With the Wannier-Mott model (on r2SCAN's masses and permittivity), we obtain for HgAl2O4 in Fd-3m a radius of the exciton by the Wannier-Mott model of 12.1 Å and a binding energy of the exciton by the Wannier-Mott model of 0.146 eV.
With r²SCAN, we obtain for Li3Pt3H4 in P-3m1 a formation energy of -0.43 eV/atom.
Calculations on ordered In0.5Al0.5N in #33 with r²SCAN yield a volume of 12.7 Å³/atom.
Calculations on Mg2CdIn in I4/mmm with r²SCAN yield a density of 5.23 g/cm³, an energy above competing phases of 5 meV/atom, a cohesive energy of 1.84 eV/atom and a states at Fermi level of 0.34 per eV per atom.
With a calculation of effective masses (r2SCAN on HSE06's structure, without spin-orbit coupling), we obtain for ordered ZnGeSb0.5P1.5 in #5 a mean hole mass of 0.37 mₑ, a density-of-states mass of the electrons of 0.26 mₑ, an electron mass in the lightest direction of 0.18 mₑ, an electron mass in the heaviest direction of 0.21 mₑ, an electrons' distance to the next band at their edge of 0.55 eV and a density-of-states mass of the holes of 0.55 mₑ.
With r²SCAN, we obtain for LiMgVO4 in #24 a calculated band gap of 3.85 eV. When LiMgVO4 (Cmcm) is measured, the band gap is 3.43 eV (powder, UV-Vis diffuse reflectance).
Calculations on LuTeI in #59 with HSE06+D3 yield a formation energy of -1.53 eV/atom.
With HSE06, we obtain for Bi2HgO4 in #12 a calculated least direct gap of 3.54 eV.
Calculations on MgRu2Sb in #225 with r²SCAN yield a volume of 15.3 Å³/atom.
With r²SCAN, we obtain for Cu3SbS4 in #215 an electronic permittivity by r2SCAN of 5.26.
With r²SCAN, we obtain for SrTh2N2F4 in I4/mmm a net magnetic moment of 0.00 μB/atom.
Calculations on RuAs2P2 in P21/c with r2SCAN+rVV10 yield a calculated least direct gap of 0.85 eV.
Calculations on scheelite-type SrMoO4 in #88 with rev-vdW-DF2 yield a density of 4.67 g/cm³. In the lab, SrMoO4 (I41/a) shows a density of 4.662 g/cm³ (298 K).
With r²SCAN, we obtain for Zr3AsSe3 in Pm-3m a density of 6.14 g/cm³, an energy above competing phases of 111 meV/atom, a cohesive energy of 5.34 eV/atom and a states at Fermi level of 0.48 per eV per atom.
Calculations on half-Heusler TiRhSb in F-43m with r2SCAN+rVV10 yield a static dielectric constant of 25.4.
Calculations on PbI2 in #29 with r2SCAN+rVV10 yield a density of 6.35 g/cm³ and a cohesive energy of 2.70 eV/atom. As measured, PbI2 (2H, P-3m1) has a density of 6.16 g/cm³. As measured, PbI2 (P-3m1) has a cohesive energy of 1.97 eV per atom.